Simulation summary

Ca3Mg2In3 [Immm], (010) surface, 9.8 Å film; r2SCAN; surface energy: 0.62 J/m2
full-Heusler MnCo2Al, Ru_Co, 1 of 16 replaced; PET-OMat-S (machine-learned potential); substitution energy: 0.18 eV
SrNiAl2 (11-20) [No. 166], 8.3 Å thick; HSE06; theoretical band gap: 0.00 eV
TiNbRu3Al (010) [No. 38], 6.4 Å thick; rMS-RPBEl; density of states within about 0.2 eV of the Fermi level: 0.640 states/eV per atom
Hf2Ti3CN4 (110) [No. 107], 8.7 Å thick; HSE06 (remark: doubtful: it includes the strain energy of another functional's geometry); surface energy: 1.39 J/m2
Ba4Zn3CdO4S4 [No. 8]; PBEsol; density: 5.053 g/cm³; mean distance to the nearest neighbour: 2.207 Å; lattice constant a: 25.03 Å; lattice constant b: 4.072 Å; lattice constant c: 7.056 Å; β of the conventional cell: 106.4 °
MnFeGe [No. 59]; PBEsol; lowest optical phonon at the zone centre (negative if imaginary): 87.86 cm⁻¹
K2HSBr [P21/m], neutral Ne interstitial, 40-atom cell, from the pure elements; r2SCAN; formation energy: 0.39 eV
Rh2Pd (100) [No. 139], 4.0 Å thick; r2SCAN; mean distance to the nearest neighbour: 2.536 Å; distance between the film's outermost nuclei: 2.865 Å; shortest distance between two atoms: 2.387 Å
SrCa5Ag6 [No. 10], neutral Sr_Ca (site 2 of 3), supercell size: 24 atoms; HSE12s; density of states within about 0.4 eV of the Fermi level: 0.601 states/eV per atom
RhPtCu2 [R3m], (11-20) surface, 4.0 Å film; SOGGA (remark: doubtful: it includes the strain energy of another functional's geometry); surface energy: 2.41 J/m2
LiMnO2 [Fddd]; TM; largest spin moment on one atom: 3.503 μB; vs experimental value: LiMnO2 (Pmmn): ordered moment = 3.69 μB (for Mn, at 11 K, by neutron diffraction, on a powder)
NbCo2Sn [No. 51], neutral v_Co (site 1 of 2), supercell size: 32 atoms; PBEsol (remark: doubtful: the result may have an error that comes from the set-up or the analysis); mean outward shift of the defect site's first shell of neighbours: 0.003 Å
Ti3Mo3Ge2Si [No. 157], neutral Ti_Ge, supercell size: 27 atoms; r2SCAN; mean outward shift of the defect site's first shell of neighbours: 0.054 Å; largest shift of a host atom: 0.231 Å
InAl3P3Sb (11-20) [No. 160], 10.1 Å thick; r2SCAN; ionization energy: 5.19 eV
Ni3In [P63/mmc], W substituting for In, 1 in 6; r2SCAN; spin polarisation near the Fermi level: -7.89 %; net spin moment of the cell: 0.784 μB; largest spin moment on one atom: 0.114 μB
MgPtIn [F-43m], (110) surface, 6.7 Å film; r2SCAN; work function: 3.95 eV
Ba2Y2O5 (010) [No. 12], 8.5 Å thick; HSE06; theoretical smallest direct gap: 3.482 eV
LiAgSb2O4 [No. 6]; r2SCAN; formation energy: -1.35 eV/atom
Sc2IrCoGa4 (010) [No. 38], 6.1 Å thick; PBEsol; density of states within about 0.2 eV of the Fermi level: 0.797 states/eV per atom
magnesium metasilicate ilmenite, C_O, 1 of 42 replaced; HSE06; lattice constant a: 4.740 Å; lattice constant c: 13.56 Å; mean distance from the doped site to its 3 nearest neighbours: 1.979 Å; change in volume per atom: 0.860 %
Au2Ag [I41/amd], neutral Ag interstitial, 24-atom cell, Ag-rich; AM05 (remark: doubtful: it includes the strain energy of another functional's geometry); formation energy: 3.27 eV
HgS [P42/mnm], (110) surface, 12.7 Å film; LDA (remark: doubtful: it includes the strain energy of another functional's geometry); surface energy: 0.33 J/m2
GaInAs2 [No. 26]; HSE06; theoretical band gap: 0.70 eV; vs experimental value: Ga0.5In0.5As (alloy, F-43m): band gap = 0.75 eV